At the DFT (PBEsol) level, an As$_{2}$LaZn$_{2}$(10-11) slab (P-3m1, no. 164) (9.7-Å-thick slab) shows a vacuum work function of 3.44 eV. According to DFT (PBEsol), Fe$_{3}$Ta (Pm-3m, no. 221) has an electronic density of states near the Fermi level (within about 0.4 eV) of 1.212 states/eV per atom, a spin polarization around the Fermi energy of -33.60 %, a largest atomic spin magnetic moment of 1.035 μB, a magnetocrystalline anisotropy energy (positive for an easy axis) of 0.000 meV atom⁻¹, a MCA energy density (+ easy axis, − easy plane) of 0.000 MJ/m³ and an orbital moment m$_{orb}$ of the most strongly magnetic element of 0.048 μB. At the sX-LDA level, a tin-for-bismuth substitution (Sn$_{\mathrm{Bi}}$) in a sheet of BiSiTe$_{3}$ (1 out of 6) shows a theoretical max. energy gap near E$_{F}$ of 0.876 eV, a total magnetic moment per cell of 1 μB and a largest atomic spin magnetic moment of 0.192 μB. According to MS-B86bl, an AgPS(100) slab (Pnma, no. 62) (11.8-Å-thick slab) has an electron affinity χ of 4.14 eV. According to DFT (PBEsol), an Al$_{2}$LaSc$_{2}$(100) slab (P4/mbm, no. 127) (4.3-Å-thick slab) has a surface energy γ of 1.41 J m⁻². At the AM05 level, a Pt$_{3}$V(0001) slab (P6$_{3}$/mmc, no. 194) (4.5-Å-thick slab) shows an electronic density of states near the Fermi level (within about 0.2 eV) of 1.030 states/eV per atom, a spin polarization around the Fermi energy of 21.75 % and a largest atomic spin magnetic moment of 0.293 μB. At the BLYP level, a FK$_{2}$N$_{2}$(010) slab (C2/m, no. 12) (7.6-Å-thick slab) shows an electronic density of states near the Fermi level (within about 0.2 eV) of 0.706 states/eV per atom. According to PET-MAD-S 1.6 (machine-learned potential), AuCa$_{4}$N$_{2}$Sn (Amm2, no. 38) has a volume of 21.0 A^3/atom. At the DFT (PBEsol) level, YScCSe (R3m) shows a lowest q = 0 optical phonon frequency ν$_{opt}$ (minus sign if imaginary) of 137.5 cm^-1. According to DFT (r2SCAN), a rhenium-for-scandium substitution (Re$_{\mathrm{Sc}}$) in rock-salt scandium monoselenide (Fm-3m, no. 225) (with 12.5% rhenium) has an average nearest-neighbor distance at the 6-coordinate dopant site of 2.607 Å and a change in average atomic volume of 3.364 %. According to DFT (PBEsol), a Ge$_{2}$Sb$_{2}$SeTe$_{4}$(010) slab (Cm, no. 8) (8.9-Å-thick slab) has an ionisation energy of 4.60 eV. At the DFT (PBEsol) level, a neutral yttrium vacancy (V$_{\mathrm{Y}}$) in a sheet of BrHIY (supercell size: 36 atoms) shows a total magnetic moment per cell of 3 μB. At the DFT (r2SCAN) level, a trigonal Cl$_{6}$InNa$_{3}$(0001) slab (P-31c, no. 163) (12.4-Å-thick slab) shows an electron affinity χ of 4.17 eV. At the hybrid DFT (HSE06) level, Ba$_{2}$BrCIN$_{2}$ (Cm, no. 8) shows a theoretical max. energy gap near E$_{F}$ of 4.920 eV and a theoretical occupied-unoccupied gap of 4.920 eV. At the MACE-MPA-0 (machine-learned potential) level, Zr4WZn3 (P4/mmm) shows a c$_{44}$ of 67.91 GPa, a Poisson's ratio (Voigt–Reuss–Hill average) of 0.294, a v$_{L}$ (polycrystal) of 4.784 km s⁻¹, a speed of sound (shear waves, polycrystal) of 2.586 km s⁻¹ and a Debye temperature from elastic wave velocities of 323.7 K. At the HSE03 level, a MoNb$_{11}$(010) slab (Cmmm, no. 65) (6.9-Å-thick slab) (remark: doubtful: it includes the strain energy of another functional's geometry) shows a surface energy γ of 2.32 J m⁻². According to DFT (PBEsol), an Au$_{2}$Ca$_{2}$GaMg$_{3}$(010) slab (Cm, no. 8) (10.9-Å-thick slab) has a vacuum work function of 3.37 eV. According to DFT (r2SCAN), a cadmium-for-indium substitution (Cd$_{\mathrm{In}}$) in AlCInSc$_{2}$ (P4/mmm, no. 123) (1 out of 6) has a substitutional energy of 0.60 eV. At the DFT-LDA level, MgCN2 (F222) shows a theoretical E$_{g}$ of 3.72 eV. According to DFT (r2SCAN), an iridium-for-platinum substitution (Ir$_{\mathrm{Pt}}$) in L12 InPt$_{3}$ (1 out of 24) has a substitutional energy of 0.87 eV. According to DFT (r2SCAN), neutral antisite strontium on the gold sublattice (Sr$_{\mathrm{Au}}$) in AuSr$_{2}$ (I4/mcm, no. 140) (supercell size: 24 atoms) has an electronic density of states near the Fermi level (within about 0.4 eV) of 0.798 states/eV per atom. Measurements on bulk MgGeO3 (Pbca) find an optical gap of 5.68 eV (polycrystal, 295 K, diffuse reflectance). According to HSE06+D3, a sheet of MgGeO3 (P21/m) (1 layer) has a theoretical E$_{g}$ of 5.77 eV. According to DFT (r2SCAN), a silver-for-tin substitution (Ag$_{\mathrm{Sn}}$) in chalcopyrite cadmium tin diarsenide (I-42d, no. 122) (1 out of 8) has a lattice constant a of 6.124 Å, a c of 11.98 Å, an average nearest-neighbor distance at the 4-coordinate dopant site of 2.543 Å and a change in average atomic volume of -1.091 %. According to PET-MAD-S 1.6 (machine-learned potential), the (100) surface of CrB-type ScSi (Cmcm) (7.9 Å film) has a surface energy γ of 1.92 J m⁻².